Crystal; Symmetry; Case; Functional; Remark; Result; measured
BiGaO₃ (bismuth gallium oxide); #26; (010) surface plane, 17.6 Å film; r²SCAN+rVV10; -; electron affinity 3.72 eV; -
Ga₄BAs₅; #160; neutral gallium-site vacancy (V_Ga) (site 1 of 4), 40-atom cell, from the pure elements; PBEsol+D3(BJ); doubtful: it includes the strain energy of another functional's geometry; defect formation energy 2.68 eV; -
Na₂IrO₄ (sodium iridium oxide); #12; -; TASK; -; net moment 0.14 μB per atom; -
Sn₂PbSe₂Te(112̄0) slab; #156; 8.6 Å film; hybrid DFT (HSE06); -; surface energy 0.17 J/m²; -
ordered Mg₀.₅Cd₀.₅S₀.₅Se₀.₅; #123; -; DFT (r2SCAN); -; volume 20.6 Å³ per atom; -
Cd₃InAlO₆ (cadmium indium aluminum oxide); #160; neutral cadmium-site vacancy (V_Cd) (site 1 of 3), 33-atom cell; hybrid DFT (HSE06); -; "theoretical widest gap near the Fermi level 0.876 eV; theoretical gap between filled and empty levels 0.031 eV; net spin moment of the cell 2 μB; largest spin moment on one atom 0.565 μB"; -
ZrPdSn intermetallic; #62; (001) surface plane, 11.8 Å film; hybrid DFT (HSE06); -; work function 4.71 eV; -
Fe₂Pt₃Ni intermetallic; #123; -; EAM (force field); -; lowest optical phonon at the zone centre (negative if imaginary) 63.75 cm⁻¹; -
PtAu₅ intermetallic; #65; (010) surface plane, 11.9 Å film; DFT (r2SCAN); doubtful: the k-mesh, or the interpolation on it, may be too coarse; density of states within about 0.2 eV of the Fermi level 0.320 states/eV per atom; -
Cu2GeS3; Imm2; (100) surface, 3.7 Å film; DFT (r2SCAN); -; ionization potential 5.04 eV; -
V₆Mo₂Mn intermetallic; #12; -; DFT (PBEsol); -; "density of states within about 0.2 eV of the Fermi level 0.963 states/eV per atom; shear modulus (Hill average) 62.96 GPa; Young's modulus (Hill average) 172.9 GPa; Poisson's ratio (Hill average) 0.374; longitudinal speed of sound in a polycrystal 6.328 km/s; transverse speed of sound in a polycrystal 2.842 km/s"; -
Ag₆Al intermetallic; #12; -; DFT (PBEsol); without LO-TO splitting; top optical phonon 204 cm⁻¹; -
Ni₃Fe₅ intermetallic; #65; -; DFT (r2SCAN); doubtful: it relaxed to a cell whose proportions differ from the given one's by over 8%; energy of formation -0.04 eV per atom; -
ordered FrNa₀.₅Li₁.₅P; #6; -; DFT (PBEsol); -; bulk modulus 18 GPa; -
MnKCO₃F; #188; neutral potassium-site vacancy (V_K), 42-atom cell, from the pure elements; DFT (PBEsol); not the ground state; defect formation energy 2.58 eV; -
ordered Zr₂GaSe₁.₅S₂.₅; #8; -; BLYP; doubtful: it includes the strain energy of another functional's geometry; energy of mixing from Zr2GaSe4 and Zr2GaS4 in the P2/m structure 3.688 meV/atom; -
VOBr₂ (vanadium(IV) oxybromide); #71; sheet, 1 layer; r²SCAN+D3(BJ); -; theoretical band gap 0.32 eV; -
Pb₂SnSe₃ (lead tin selenide); #12; -; WC; -; theoretical band gap 0.00 eV; Pb2SnSe3 (alloy, Fm-3m): band gap = 0.1 eV (film, doped, 2 K, infrared Landau-level magneto-spectroscopy)
ordered MoS₀.₅SeTe₀.₅; #187; neutral molybdenum-on-selenium antisite defect (Mo_Se) (site 1 of 2), 36-atom cell; hybrid DFT (HSE06); doubtful: the run may have ended in a false, metastable or unconverged electronic or spin state; "theoretical gap between filled and empty levels 0.000 eV; net spin moment of the cell 0.500 μB; largest spin moment on one atom 0.204 μB"; -
hexagonal magnesium boronitride; -; antimony substituting for boron (Sb_B), 1 in 6; DD-RSH-CAM; -; "theoretical widest gap near the Fermi level 2.981 eV; theoretical gap between filled and empty levels 2.981 eV"; -
MgCd₂Zn₃S₆ (magnesium cadmium zinc sulfide); #157; (101̄0) surface plane, 5.9 Å film; LAK; doubtful: it includes the strain energy of another functional's geometry; surface energy 0.51 J/m²; -
TaRh2Al; I4/mmm; (100) surface, 10.1 Å film; DFT (PBEsol); -; work function 4.68 eV; -
hexagonal gallium monophosphide; -; tantalum substituting for gallium (Ta_Ga), 1 in 18; AK13; -; "net spin moment of the cell 1.999 μB; largest spin moment on one atom 1.320 μB"; -
ordered WSe₀.₇₅Te₁.₂₅; #156; iodine substituting for tellurium (I_Te) (site 3 of 5), 1 in 15; r²SCAN+rVV10; -; "lattice constant a 3.449 Å; lattice constant c 27.56 Å; mean distance from the doped site to its 3 nearest neighbours 2.767 Å; change in volume per atom 0.031 %"; -
Hf3C2; R-3m; (11-20) surface, 9.8 Å film; DFT (PBEsol); -; surface energy 3.07 J/m²; -
Mg₂ZnO₃ (magnesium zinc oxide); #40; (010) surface plane, 7.9 Å film; DFT (PBEsol); -; surface energy 0.83 J/m²; -
Cu4Ge; I4/m; -; optB86b-vdW; -; volume 12.4 Å³ per atom; -
In₂GeGa₂Te₅; #8; lead substituting for gallium (Pb_Ga) (site 2 of 2), 1 in 6; MACE-MPA-0 (machine-learned potential); -; substitution energy -0.10 eV; -
Cr4FeIr4; Imm2; -; mBEEF; doubtful: it includes the strain energy of another functional's geometry; energy of mixing from Fe5Ir4 and Cr5Ir4 in the I4/mmm structure 46.86 meV/atom; -
LaPd₂GaGe (lanthanum palladium gallium germanide); #129; -; PET-OMat-S (machine-learned potential); without LO-TO splitting; top optical phonon 210 cm⁻¹; -
L10 MnNi; #123; -; PBEsol+DMFT; -; theoretical band gap 0.00 eV; MnNi (L1_0, P4/mmm): band gap = 0 eV (a metal, no gap)
TaNbCo₃Al₃ intermetallic; #99; nickel substituting for cobalt (Ni_Co) (next to 4 Al, 4 Co and 4 Ta), 1 in 12; DFT (r2SCAN); -; substitution energy -0.27 eV; -